DFT results

PBE run on rhombohedral KYS2 (space group R-3m), (0001) in-plane biaxial strain of -1.5% finished: static dielectric constant ε_0 = 12.0
PBEsol run on HfZrO4 (space group P-4m2), +2.4% uniaxial strain along [001], other dimensions held (remark: doubtful) finished: static dielectric constant ε_0 = 83.6; vs measured: Hf0.5Zr0.5O2 (alloy, mixed orthorhombic/tetragonal): static permittivity = 36 (298 K, 10 nm ALD film, oxygen-rich (10 s ozone dose), 1 kHz, zero bias, small-signal capacitance)
PBE run on cubic NaH (space group Fm-3m) finished: static dielectric constant ε_0 = 9.8
PBEsol run on Nowotny–Juza LiZnP, (001) in-plane biaxial strain of +2% finished: static dielectric constant ε_0 = 16.1; vs measured: unstrained LiZnP (zincblende, F-43m): static permittivity = 9.6
r2SCAN run on Sc3AlGaN5 (space group Imm2), +2.25% biaxial strain in the (010) plane finished: static dielectric constant ε_0 = 62.6
PBEsol+D3(BJ)-ATM run on fluorite ThO2, (001) in-plane biaxial strain of -2% finished: static dielectric constant ε_0 = 17.9; vs measured: unstrained ThO2 (Fm-3m): static permittivity = 18.9 (298 K)
PBE run on MgGeO3 (space group R-3), on the lattice of MgSiO3 finished: static dielectric constant ε_0 = 9.0; vs measured: unstrained MgGeO3 (Pbca): static permittivity = 6.8 (polycrystal, microwave dielectric measurement)
PBE run on Ga3AlN4 (space group P3m1), +2% uniaxial strain along [0001], other dimensions held finished: static dielectric constant ε_0 = 10.6
PBE run on cubic HfO2 (space group Fm-3m) finished: static dielectric constant ε_0 = 38.7; vs measured: static permittivity = 22 (single crystal, 298 K, stabilized with 15% yttria)
PBE run on trigonal MgZn3O4 (space group P3m1), (0001) in-plane biaxial strain of -2.4% (remark: doubtful) finished: static dielectric constant ε_0 = 8.6
PBEsol run on Na3Y3Se5S (space group Cm), at 4 GPa finished: static dielectric constant ε_0 = 12.9
r2SCAN run on B1 LiCl, +4.5% equibiaxial strain in (110), other strain components zero finished: static dielectric constant ε_0 = 26.9; vs measured: unstrained LiCl (Fm-3m): static permittivity = 11.05 (static)